1. Au4CuSn4 (I-42m): DFT (r2SCAN) volume 22 Å3/atom
2. BiSbP2Te6 (Cm): r2SCAN+D3(BJ) volume 31 Å3/atom
3. NiRh2Sr2 (Immm, #71): DFT (PBEsol) lattice constant a 4.363 Å, b-axis lattice constant 5.112 Å, c lattice constant 9.420 Å, density 6.950 g/cm^3, average nearest-neighbour interatomic distance 2.767 Å
4. USb (Fm-3m): DFT (PBEsol) volume 28 Å3/atom [measured: volume 29.45 Å³/atom (diffraction)]
5. Sb2S2Se (R3m, #160): rev-vdW-DF2 volume 25 Å3/atom
6. IrNiCu2 (C2/m), +1% biaxial strain in the (100) plane: hybrid DFT (HSE06) density of states within about 0.2 eV of the Fermi energy 0.363 states/eV per atom, mean magnitude of the group velocity on the Fermi surface 5.726 10⁵ m/s, strain-induced change in total energy 3.456 meV/atom, mean biaxial stress (tension positive) 4.495 GPa
7. C4H7N3Se2 (P21/c): HSE06+D3 (remark: doubtful: the cells may differ in a second way, such as a distortion that only some of them made, so their differences needn't come from the stated change) volume 12 Å3/atom
8. AlZn2AgLa4 (C2/m, #12), C2/m order: PET-OMAD-S (machine-learned potential) (remark: doubtful: it relaxed to a cell whose proportions differ from the given one's by over 8%) volume 25 Å3/atom
9. LuHfZr2N4 (P2/m): DFT (r2SCAN) formation energy -2.0 eV/atom
10. PbMgSSe (R3m, #160), +1.2% uniaxial strain along [0001]: HSE06@PBE calculated band gap 1.2 eV
11. C6H12O6Re2S2 (P-1), at 4 GPa: r2SCAN+rVV10 (remark: doubtful) harmonic average of the effective mass of holes over crystal directions 3.240 m_e
12. Al2Ga3InAs2Sb4 (P1, #1), +2% uniaxial strain along [010], other dimensions held: HSE12 calculated band gap 1.0 eV
13. Co3Ni (P4/mmm, #123): vdW-DF2 density of states within about 0.2 eV of the Fermi energy 1.403 states/eV per atom, spin polarisation in the vicinity of the Fermi level -79.32 %, maximum local spin moment 1.752 μB
14. magnesium chloride (Fm-3m, #225): PET-OMAD-S (machine-learned potential) volume 21 Å3/atom [measured: MgCl2 (P-3m1): volume 22.68 Å³/atom (diffraction)]
15. ordered Sc0.2In0.6Al0.2N (Imm2, #44): DFT (r2SCAN) isotropic aggregate VS 3.232 km s⁻¹, Debye temperature from elastic constants 445.4 K
16. carbon dioxide (P42/mnm, #136): r2SCAN+D3(BJ) elastic stiffness constant C33 14.73 GPa, elastic stiffness constant C44 8.46 GPa, VRH Poisson's ratio 0.282 [measured: CO2 (Pa-3): Poisson's ratio 0.26 (80 K)]
17. In3Te4 (R-3m, #166), -3% uniaxial strain along [0001]: HSE06+D3(BJ) calculated band gap 0.0 eV
18. PdNi2B (Cmcm), +0.5% biaxial strain in the (001) plane: WC density of states within about 0.2 eV of the Fermi energy 0.650 states/eV per atom
19. Si7Ge2Sn5 (R3m, #160), at 2 GPa: DFT (r2SCAN) volume 25 Å3/atom
20. TaVNi2O6 (R3, #146): DFT (PBEsol) magnetization M 0.2 μ_B/atom
21. C8H32B6CrO2 (P21/c), at 6 GPa: r2SCAN+SOC (remark: not the ground state; doubtful: the run may have ended in a false, metastable or unconverged electronic or spin state) magnetization M 0.0 μ_B/atom
22. FeMn3Ti4 (P4/mmm, #123): DFT (PBEsol) density of states within about 0.4 eV of the Fermi energy 1.052 states/eV per atom
23. NiPt (Pmmn, #59): DFT (r2SCAN) magnetization M 0.6 μ_B/atom [measured: Ni0.5Pt0.5 (alloy, Fm-3m): saturation moment per atom 0.22 μB (average moment per atom)]
24. Cu2Pt3Mo (P4/mmm, #123), +0.5% biaxial strain in the (001) plane: DFT (PBEsol) volume 14 Å3/atom
25. HfZr2CrN4 (C2): hybrid DFT (HSE06) calculated band gap 0.0 eV
26. Pt4GeTe5 (R-3m): DFT (r2SCAN) compression modulus 105 GPa
27. chalcopyrite magnesium germanium phosphide: hybrid DFT (HSE06) calculated band gap 2.1 eV [measured: MgGeP2 (sphalerite, F-43m): band gap 2.0 eV]
28. InAg6Ni2 (Immm, #71): DFT (PBEsol) calculated band gap 0.0 eV
29. Ti2NbZr3Ge4 (Amm2, #38), +1.6% biaxial strain in the (100) plane, other dimensions held: PBEsol+DMFT calculated band gap 0.0 eV
30. ordered VSnS3.5Se0.5 (P3m1, #156), at 1 GPa: r2SCAN+rVV10 (remark: doubtful: the average over energy may be far from the value at the Fermi level itself, and can even change the other way) density of states within about 0.4 eV of the Fermi energy 0.384 states/eV per atom
31. ordered In0.5Ga0.5Se (P42/m, #84): DFT (r2SCAN) volume 37 Å3/atom
32. AuCd-type PtMo, +1% uniaxial strain along [100]: LDA+SOC density of states within about 0.2 eV of the Fermi energy 0.786 states/eV per atom, mean magnitude of the group velocity on the Fermi surface 3.474 10⁵ m/s